Calculated properties

Within r2SCAN+D3(BJ), monoclinic TaTi2S2Se4 [Cm, no. 8] ((001) biaxial strain, ε = -0.5%) is found to have a mean atomic volume of 21 Å^3/atom.
cubic RbKHgSb [F-43m, no. 216] was studied in MS-B86bl, where its mean atomic volume equals 36 Å^3/atom.
Within DFT-PBEsol, PdNiGe2 [P21/m] is found to have a mean atomic volume of 14 Å^3/atom.
keatite (SiO2) [P43212] (-4.5% uniaxial strain along [110]) was studied in PET-OMat-S (machine-learned potential), where its mean atomic volume equals 15 Å^3/atom. As measured, unstrained SiO2 (P41212) has a volume of 13.34 Å³/atom (diffraction).
Within DFT-PBEsol, MoFeGa [Imm2] (spins parallel) is found to have a mean atomic volume of 13 Å^3/atom.
Ta5Mn4Fe [P4/mmm] was studied in DFT (r2SCAN), where its mean atomic volume equals 14 Å^3/atom.
triclinic C7H5NO5 [P-1, no. 2] was studied in r2SCAN+D4, where its mean atomic volume equals 10 Å^3/atom. Measurements on it find a volume of 9.91 Å³/atom (120 K, diffraction).
Within WC, trigonal PtAl5 [P-3m1, no. 164] is found to have a mean atomic volume of 16 Å^3/atom.
orthorhombic YFeCo [Imma, no. 74] was studied in SevenNet-l3i5 (machine-learned potential), where its mean atomic volume equals 16 Å^3/atom.
Within hybrid DFT (HSE06), tetragonal HgTa2O6 [P42/mnm, no. 136] ((001) biaxial strain, ε = -3%) is found to have a mean atomic volume of 12 Å^3/atom.
monoclinic Pb3SnSeSTe2 [Pm, no. 6] (Pm-ordered, unlike-pair fraction 40%) was studied in DFT-PBEsol, where its mean atomic volume equals 30 Å^3/atom.
Within DFT (r2SCAN), tetragonal NaLiZnTe2 [I-4m2, no. 119] is found to have a mean atomic volume of 27 Å^3/atom.
monoclinic ordered PbSnSe0.5Te0.75S0.75 [Pm, no. 6] was studied in PET-OMAD-S (machine-learned potential), where its mean atomic volume equals 29 Å^3/atom.
hexagonal close-packed Li was studied in hybrid DFT (HSE06), where its mean atomic volume equals 21 Å^3/atom. As measured, it has a volume of 21.34 Å³/atom (78 K, diffraction).
hexagonal K6AsBi [P-6m2, no. 187] ((10-10) biaxial strain, ε = +1%) was studied in WC, where its mean atomic volume equals 41 Å^3/atom.
Within PET-OMAD-S+D3(BJ) (machine-learned potential), orthorhombic TlOBr [Pmmn, no. 59] is found to have a mean atomic volume of 22 Å^3/atom.